crystal; space group; system; theory; remark; result; expt.
LaPtSn; P-6m2; -2.4% biaxial strain in the (11-20) plane; rMS-RPBEl; -; calculated energy band gap 0.0 eV; -
Al4BAs3P2; No. 160; -; HSE06; -; "calculated minimum vertical band gap 1.291 eV; mh* (harmonic average over directions) 0.286 m_0"; -
Si2I; No. 166; -; DD-r²SCANH; -; calculated energy band gap 1.3 eV; -
Cs5RbCl2Br4; C2/m; -; r²SCAN; doubtful; mh* (harmonic average over directions) 1.894 m_0; -
ordered PbCdS1.5Te0.5; No. 8; +1.6% uniaxial strain along [010]; PBE0; doubtful: the step to a band edge, which was taken from another method's bands, may not hold here; calculated energy band gap 2.0 eV; -
YAgSe2; No. 25; -; HSE06; doubtful: it includes the strain energy of another functional's geometry; ΔHf -1.3 eV per atom; -
PdCu3; Pmm2; -; PBEsol; -; ΔHf -0.1 eV per atom; -
half-Heusler HfPtGe; -; +3.6% uniaxial strain along [001]; mTASK; -; calculated minimum vertical band gap 1.548 eV; -
GaS; No. 166; -1.5% uniaxial strain along [0001], other dimensions held; TPSSh; -; calculated energy band gap 2.2 eV; GaS (3-layer polytype, R-3m): band gap 2.55 eV (film, room-temperature photoluminescence)
Cs2PuBr5Cl; Cm; -; PBEsol; -; bulk modulus B0 12 GPa; -
Bi4Te4SeS; P2/m; -; HSE06; -; calculated minimum vertical band gap 0.735 eV; -
TiZn2Ga; No. 123; -; r²SCAN; -; "frequency of the lowest Γ-point optical mode (negative values denote imaginary frequencies) 145.9 1/cm; phonon-induced electrical resistivity parallel to the basal plane at 300 K 9.716 μΩ-cm; e-ph resistivity at 300 K (I ∥ c) 12.81 μΩ-cm; electron-phonon coupling constant λ 0.183; electronic mean free path at T = 300 K 14.78 nm"; -
LaNiBi; F-43m; -; HISS+SOC; -; "calculated minimum vertical band gap 0.987 eV; mh* (harmonic average over directions) 0.180 m_0; G_VRH 41.75 GPa; VRH-averaged elastic modulus E 106.5 GPa; elastic stiffness coefficient c11 174.0 GPa; elastic stiffness coefficient c12 31.26 GPa"; -
MgMn3STe3; No. 5; -; HISS; doubtful; magnetic moment 0.0 μB per atom; -
Lu2Si2O7; Fd-3m; -; HLE17; -; electron band mass 0.42 m_0; -
Ag3PO4; P-3m1; +0.5% uniaxial strain along [11-20]; LDA; -; calculated energy band gap 0.2 eV; -